BaMoO3 [P4/mmm]
functional: r2SCAN+U, quasi-harmonic to first order
mean linear thermal expansivity α (r2SCAN+U, T = 300 K): 7.5 10⁻⁶/K
r²SCAN+U average coefficient of linear thermal expansion between 300 and 1000 K: 8.7 10⁻⁶/K
average Grüneisen parameter at 300 K (r2SCAN+U): 1.53
r2SCAN+U thermal pressure coefficient at 300 K: 3.80 MPa/K
experiment: BaMoO3 (Pm-3m): linear thermal expansion coefficient 9.47 10⁻⁶/K (298 to 873 K)

GdFeNi2Cu2 [Cmmm], (131) surface
functional: r2SCAN meta-GGA
E_surf: 1.75 J/m²

Cu2InAlSe3S [P1], (11-1) surface
functional: r2SCAN meta-GGA
E_surf: 0.47 J/m²

Hf2NbHgB4 [P-6m2]
functional: r2SCAN meta-GGA
calculated density: 11.58 g/cm³
energy above the convex hull of competing phases: 78 meV per atom
cohesive energy (E_coh): 6.31 eV/atom
total density of states (TDOS) at E_F: 0.22 per eV per atom

Ca2FePdH6 [Fm-3m]
functional: r2SCAN meta-GGA
cell volume per atom: 9.3 A^3/atom

ZrSnO3 [R3m]
functional: TASK
calculated smallest vertical gap minus fundamental gap at the TASK level: 0.00 eV

CuBe2BS4 [I-42m]
functional: HSE06 hybrid DFT
calculated minimum direct band gap: 3.50 eV

ScZr2N2S2 [R-3m], spin-orbit: if heavy
functional: isotropic Eliashberg theory in r2SCAN
T_c (isotropic Migdal–Eliashberg): 0.0 K

rhodium ditelluride (RhTe2) [Pnma]
functional: r2SCAN meta-GGA
calculated density: 8.16 g/cm³
energy above the convex hull of competing phases: 25 meV per atom
cohesive energy (E_coh): 3.77 eV/atom
total density of states (TDOS) at E_F: 0.41 per eV per atom
experiment: RhTe2 (pyrite, Pa-3): density 8.89 g/cm³ (polycrystal, X-ray density from lattice parameter)

NaIn4Se5 [I4/m]
functional: isotropic Eliashberg theory in r2SCAN
T_c (isotropic Migdal–Eliashberg): 6.6 K

Ti2MoCu [P4/nmm]
functional: r2SCAN meta-GGA
E_f: -0.11 eV/atom

MoRe2B6 [P63/mmc]
functional: time-dependent r2SCAN
energy of the dominant peak in the electron energy-loss spectrum from time-dependent DFT: 26.8 eV

Ba3LaTl2Pb6 [P-3m1]
functional: vdW-DF-cx
magnetic moment per atom: 0.00 Bohr magnetons per atom

LiZr3TaN6 [C2]
functional: r2SCAN meta-GGA
G-modulus: 76 GPa
Young's modulus E: 202 GPa

Ba4Bi2Cd2O10(O2) [Amm2]
functional: r2SCAN+rVV10
E_f: -1.86 eV/atom

Y2Al3Ge [R-3m]
functional: r2SCAN meta-GGA
E_f: -0.58 eV/atom

h-boron nitride
functional: r2SCAN+rVV10
highest principal lattice thermal conductivity (LTC) at 300 K from an r2SCAN phonon BTE calculation: 294.63 W/mK

Na2PdAu3 [R-3m]
functional: r2SCAN meta-GGA
magnetic moment per atom: 0.00 Bohr magnetons per atom

Li4Zn2GaAl [P-4m2]
functional: r2SCAN meta-GGA
E_f: -0.28 eV/atom

copper gallium sulfide (CuGaS2) [Pca21]
functional: TASK
calculated smallest vertical gap minus fundamental gap at the TASK level: 0.00 eV

Pb2ZnCoGe2O8 [P3]
functional: r2SCAN+U
G-modulus: 24 GPa
Young's modulus E: 62 GPa

Tl2Ni2O7 [C2]
functional: strained cells' stresses (r2SCAN+U)
longitudinal (P-wave) modulus fed into AMSET: 98 GPa

Lu3Mn5O14 [R-3m], temperature: 300
functional: Boltzmann equation in r2SCAN+U
mean phonon Γ/ω (r2SCAN+U, 300 K): 12.5 %

CdIn [P63/mmc]
functional: r2SCAN+rVV10
ω_p,a: 7.86 eV
plasma frequency for light polarized along b: 7.86 eV
intraband plasma frequency for c-axis polarisation: 7.42 eV
plasma frequency maximized over polarization directions: 7.86 eV